Calculated properties

crystal	symmetry	case	experimental value	theory	remark	result
rocksalt gallium mononitride	Fm3̄m, #225	Co substitutional on Ga (CoGa), 12.5% Co-doped	undoped GaN (2H, P63mc): band gap 3.39 eV (300 K)	PBE0	-	calculated largest Eg near the Fermi energy 2.276 eV; calculated ε(lowest unoccupied) − ε(highest occupied) 2.276 eV
monoclinic Al₃Ga₄N₇	Cm, #8	B substitutional on Ga (BGa) (site 4 of 4), sublattice concentration 1/8	-	HSE06	-	calculated largest Eg near the Fermi energy 4.171 eV; calculated ε(lowest unoccupied) − ε(highest occupied) 4.171 eV
monoclinic titanium trisulphide	P2₁/m, #11	W substitutional on Ti (WTi), sublattice concentration 1/8	undoped TiS3 (P21/m): band gap 1.3 eV	B3PW91	doubtful	calculated largest Eg near the Fermi energy 0.954 eV
monoclinic FeCaSbO₅	C2/c, #15	neutral Xe interstitial (Xeᵢ), supercell of 32 atoms	-	HSE06	-	calculated largest Eg near the Fermi energy 3.633 eV; calculated ε(lowest unoccupied) − ε(highest occupied) 3.633 eV; total spin magnetic moment of the cell 0.000 μB; maximum spin magnetic moment on a single atom 4.022 μB
orthorhombic Zn₃Cd₂MgTe₆	Pmm2, #25	-	-	HSE06	-	calculated largest Eg near the Fermi energy 1.999 eV; calculated ε(lowest unoccupied) − ε(highest occupied) 1.999 eV
tetragonal In₃AgP₂Te₂	P4̄m2, #115	Ge substitutional on P (GeP), sublattice concentration 1/8	-	HSE06	-	calculated largest Eg near the Fermi energy 0.627 eV; calculated ε(lowest unoccupied) − ε(highest occupied) 0.000 eV
monoclinic zirconium(IV) oxide	P2₁/c, #14	Ag substitutional on Zr (AgZr), sublattice concentration 1/8	undoped ZrO2 (P21/c): band gap 5.5 eV	PBEsol	-	calculated largest Eg near the Fermi energy 2.672 eV; calculated ε(lowest unoccupied) − ε(highest occupied) 0.295 eV
In2Ga5P7	Cm	Cd substituting for In (site 2 of 2), 1 in 4	-	LDA	-	calculated largest Eg near the Fermi energy 1.023 eV; calculated ε(lowest unoccupied) − ε(highest occupied) 0.000 eV